When gamma-TiAl (space group P4/mmm, tetragonal) is calculated with DFT (LDA), the lowest Γ-point phonon frequency excluding acoustic modes (imaginary reported as negative) is 274.3 cm-1. We ran DFT-r2SCAN on orthorhombic BaPdPt₂O₆ (space group Cmmm, orthorhombic) (same cell size and shape as SrPdPt₂O₆) and found that its computed electronic band gap is 0.00 eV. When Cd7ZnTe8 (space group P3m1) is calculated with DFT-PBEsol (remark: without LO-TO splitting), the highest phonon wavenumber at q = 0 (without LO–TO splitting) is 182 cm-1. We ran M06-2X on orthorhombic Ba₄Hf₃TiO₁₂ (space group Amm2, orthorhombic) and found that its computed electronic band gap is 7.88 eV. We ran DFT-HSE06 on hexagonal CaRhAl (space group P6̄2m, hexagonal) and found that its volume per atom is 19.0 A^3/atom. We ran DFT-PBEsol on HfNiSi4 (space group R-3m) and found that its B0 is 143 GPa. When rhombohedral ScIn₃GaN₅ (space group R3m, rhombohedral) is calculated with PET-OMat-S (machine-learned potential), the B0 is 128 GPa. When tetragonal AuAlS₂ (space group I4̄2d, tetragonal) is calculated with PBEsol+U, the volume per atom is 20.4 A^3/atom. When monoclinic Ti₃VCr₂N₆ (space group C2/m, monoclinic) is calculated with DFT (LDA) (remark: doubtful), the magnetic moment is 0.19 μ_B/atom. We ran DFT (LDA) on tetragonal Hf₄NiAl (space group I422, tetragonal) and found that its enthalpy of formation is -0.27 eV per atom. We ran HISS on tetragonal HfVAl₂ (space group I4/mmm, tetragonal) and found that its volume per atom is 16.4 A^3/atom. When trigonal PtAl₅ (space group P3̄m1, trigonal) is calculated with DFT-HSE06 (remark: doubtful: it includes the strain energy of another functional's geometry), the enthalpy of formation is -0.32 eV per atom. We ran DFT-HSE06 on orthorhombic Mg₂SnO₄ (space group Imma, orthorhombic) and found that its enthalpy of formation is -2.26 eV per atom. We ran DFT-PBEsol on purple gold (AuAl₂) ((001) plane strained biaxially by +2.4%) (remark: without LO-TO splitting) and found that its highest phonon wavenumber at q = 0 (without LO–TO splitting) is 285 cm-1. We ran DFT-HSE06 on trigonal ordered MgS₀.₅Te₀.₅ (space group P3m1, trigonal) ((0001) plane strained biaxially by +0.75%) and found that its computed direct band gap is 2.406 eV, its elastic strain energy is 0.781 meV per atom and its direction-averaged in-plane stress σip (positive for tension) is 0.568 GPa. In the lab, Cs2SiF6 (Fm-3m) shows a volume of 19.52 Å³/atom (diffraction). When Cs2SiF6 (space group Fm-3m) is calculated with DFT-HSE06, the volume per atom is 20.2 A^3/atom.